With r2SCAN+rVV10, we obtain for Ni<sub>2</sub>IrTa (space group No. 123) an energy of formation of -0.47 eV per atom.
With r2SCAN+D3(BJ), we obtain for C<sub>6</sub>H<sub>7</sub>N<sub>3</sub>OS (space group No. 14) (pressure: 2 GPa) a calculated band gap of 2.37 eV.
Calculations on Al<sub>2</sub>Mg<sub>6</sub>Sr (space group No. 123) (+0.75% (001) biaxial strain) with vdW-DF-cx yield a volume of 24.7 Å³ per atom.
With Vashishta (force field), we obtain for 36H-SiC (space group P3m1) a volume of 10.3 Å³ per atom. Experiment gives SiC (P3m1) a volume of 10.33 Å³/atom (diffraction).
Calculations on CrMo<sub>2</sub>HfN<sub>4</sub> (space group No. 156) with MACE-MPA-0 (machine-learned potential) yield a shear modulus (Hill average) of 135.2 GPa, a Young's modulus (Hill average) of 353.3 GPa, an elastic constant C11 of 439.6 GPa, an elastic constant C12 of 179.1 GPa, an elastic constant C13 of 238.2 GPa and an elastic constant C33 of 592.9 GPa.
Calculations on Ni<sub>2</sub>Fe<sub>3</sub>Mn<sub>2</sub> (space group No. 107) (-2% (110) biaxial strain) with PBEsol (remark: doubtful: the cells may be in different spin or electronic states, so their differences needn't come from the stated change) yield a net moment of 0.39 μB per atom.
Calculations on Zn<sub>4</sub>Au<sub>6</sub>NbTa (space group No. 123) with PBEsol yield a volume of 15.9 Å³ per atom.
With r²SCAN, we obtain for Ni<sub>2</sub>RhW (space group No. 123) a density of states within about 0.2 eV of the Fermi level of 1.277 states/eV per atom, a mean Fermi velocity of 2.232 10⁵ m/s, a shear modulus (Hill average) of 90.86 GPa, a Young's modulus (Hill average) of 245.8 GPa, an elastic constant C11 of 401.0 GPa and an elastic constant C12 of 222.0 GPa.